gamma-Ag2WO4 [Fd-3m], on the r2SCAN structure | HSE | computed band gap 3.31 eV; vs measured: band gap = 3.21 eV (powder, diffuse reflectance)
yttrium(III) chloride [C2/m, No. 12] | revPBE+D3 | computed band gap 4.53 eV
Sm4GaSbS9 [Aea2], on the r2SCAN structure | HISS (remark: 4f levels left out) | computed band gap 3.49 eV; vs measured: band gap = 2.23 eV (orthorhombic)
monoclinic lanthanum orthovanadate | B3LYP | computed band gap 5.45 eV; vs measured: band gap = 3.5 eV (monoclinic monazite, powder)
rock-salt AgF [Fm-3m] | r²SCAN0 | computed band gap 2.43 eV; vs measured: band gap = 2.8 eV
iron(II) orthogermanate [Fd-3m, No. 227], structure optimized with r2SCAN+U | r²SCAN with its own U and V | computed band gap 3.03 eV; vs measured: optical gap = 2.3 eV (spinel, single crystal, approximate, optical absorption edge)
CaB3O3(OH)5·4H2O [P21/c, No. 14] | vdW-DF3-opt2 (remark: it relaxed far from the starting structure) | computed band gap 5.08 eV
LiBaB9O15 [R-3c, No. 167] | B3LYP | computed band gap 7.59 eV
zinc-blende cuprous chloride [F-43m, No. 216], geometry: r2SCAN | PBEsol-1/2 | computed band gap 2.54 eV; vs measured: band gap = 3.3 eV (approximate)
KV2O4(IO3)3 [Ima2, No. 46], geometry: r2SCAN | PBE0 | computed band gap 3.54 eV
half-Heusler YNiSb, geometry: r2SCAN | HSE | computed band gap 0.44 eV
NaSmP2S6 [P21/c, No. 14] | optB86b-vdW (remark: 4f levels left out) | computed band gap 2.72 eV